Calculated properties

BAl3N2As2 (space group P3m1)
functional: DFT-LDA
volume: 14.0 Å³/atom

Al2GaInN4 (space group C2/m)
functional: GW (G0W0 from HSE06)
calculated band gap: 3.67 eV

chalcopyrite magnesium silicon diphosphide (space group I-42d)
functional: DFT (PBEsol)
shear modulus (Hill average): 31.99 GPa
Young's modulus (Hill average): 84.11 GPa
elastic constant C11: 123.8 GPa
elastic constant C12: 54.71 GPa
elastic constant C13: 65.44 GPa
elastic constant C33: 78.36 GPa

Ga2AgLiSe4 (space group I-42m), on the lattice of LiAgGa2S4
functional: DFT (r2SCAN)
calculated band gap: 1.70 eV
measured: unstrained Li0.5Ag0.5GaSe2 (alloy, I-42d): band gap = 2.2 eV

Au2ScZr (space group P4mm)
functional: hybrid DFT (HSE06)
density of states within about 0.4 eV of the Fermi level: 0.726 states/eV per atom

HfZrSe2Te2 (space group P2/m)
functional: LAK
remark: doubtful: it includes the strain energy of another functional's geometry
energy of formation: -1.17 eV/atom

Sn2Se (space group P63/mmc)
functional: DFT (r2SCAN)
remark: without LO-TO splitting
top optical phonon: 139 cm-1

Cu3N (space group Pm-3m)
functional: HISS
calculated band gap: 1.25 eV
measured: band gap = 1.75 eV

Au3Ta2 (space group P4/nmm)
functional: DFT (PBEsol)
remark: doubtful: the cell is unstable against strain in DFT
elastic constant C11: 205.5 GPa
elastic constant C12: 249.7 GPa
elastic constant C13: 173.4 GPa
elastic constant C33: 313.9 GPa
elastic constant C44: 100.3 GPa

ZrHfS2Te2 (space group P-3m1)
functional: hybrid DFT (HSE06)
calculated band gap: 0.00 eV

InCuPd2 (space group P4/mmm)
functional: PET-OMat-S (machine-learned potential)
energy of formation: -0.40 eV/atom

Zr3VC2N2 (space group P-6m2)
functional: r2SCAN-L
energy of formation: -1.21 eV/atom

ordered InAs0.4Sb0.6 (space group Imm2)
functional: DFT (r2SCAN)
volume: 32.4 Å³/atom

TiMgNa2Te4 (space group P2/m)
functional: DFT (r2SCAN)
lowest optical phonon at the zone centre (negative if imaginary): -112.5 cm⁻¹

Al3GaP3Sb (space group Cm), -3% uniaxial strain along [010], other dimensions held
functional: hybrid DFT (HSE06)
mean distance to the nearest neighbour: 2.385 Å
shortest distance from Al to its first shell of neighbours: 2.345 Å
longest distance from Al to its first shell of neighbours: 2.580 Å

orthorhombic nickel monogermanide (space group Pnma), -1% uniaxial strain along [001]
functional: r2SCAN+rVV10
volume: 13.1 Å³/atom
measured: unstrained NiGe (Pnma): volume = 13.40 Å³/atom (diffraction)